DFT results

In experiments on Al4SiC4 (P63mc), the band gap is 2.4 eV (hexagonal, single crystal, UV-Vis-NIR transmittance). At the DD-RSH-CAM level, α-Al₄SiC₄ shows a calculated energy gap of 2.10 eV.

In the lab, HfCuKS3 (Cmcm) shows an optical gap of 1.7 eV (roughly, at an unstated temperature, by diffuse reflectance, on a powder). At the HSE06 level, orthorhombic HfCuKS₃ (space group No. 63) shows a calculated energy gap of 1.69 eV.